Calculated properties

## La4 O9 Y2 in No. 12, (100) face, 13.5-Å-thick slab
WC results
surface formation energy: 1.6 J m-2

## ZrPCl in P3m1
DFT (LDA) results
computed minimum direct energy gap: 1.846 eV

## chalcopyrite CuAlSe<sub>2</sub> in No. 122, neutral Cu-on-Al antisite defect, 32-atom simulation cell
r2SCAN+rVV10 results
remark: doubtful: the moment doesn't fit the electron count, so bands are partly filled on this k-mesh
total spin magnetic moment of the cell: 0.581 μB
maximum atom-resolved spin moment: 0.059 μB

## Mo1 S1 Te1, 2D sheet
DFT-r2SCAN results
remark: doubtful
IP: 6.0 eV

## S1 Se1 Si1, 2D sheet
DFT-PBEsol results
remark: doubtful: it includes the strain energy of another functional's geometry
formation enthalpy: -0.5 eV per atom

## Bi1 F4 In1 in No. 4
mBJ results
computed VBM–CBM gap: 3.7 eV

## alpha′-Ag3In in Pm-3m
PBE+D3(BJ) results
remark: doubtful: it includes the strain energy of another functional's geometry
formation enthalpy: 0.0 eV per atom

## Bi2 In1 S2 Sb1 Te4, Mg substitutional on Bi (site 2 of 2) in a sheet, site fraction 1/4
DFT-r2SCAN results
computed widest band gap in the vicinity of the Fermi level: 1.056 eV
computed energy separation between the highest filled and lowest empty states: 0.000 eV

## Ni4SiGe3 in Pm, neutral Ni vacancy (site 4 of 4), 32-atom cell
DFT-PBEsol results
DOS within ~0.4 eV of E<sub>F</sub>: 0.315 states/eV per atom

## ordered Sc<sub>0.5</sub>Al<sub>0.5</sub>N in No. 8
DFT-PBE results
computed VBM–CBM gap: 3.0 eV

## bcc Fe in Im-3m
DFT-r2SCAN results
net spin moment: 2.6 Bohr magnetons per atom
measured: saturation moment per atom 2.22 μB (magnetization)

## fcc Ru, (110) face, 9.3-Å-thick slab
PET-MAD-S 1.6 (machine-learned potential) results
surface formation energy: 3.0 J m-2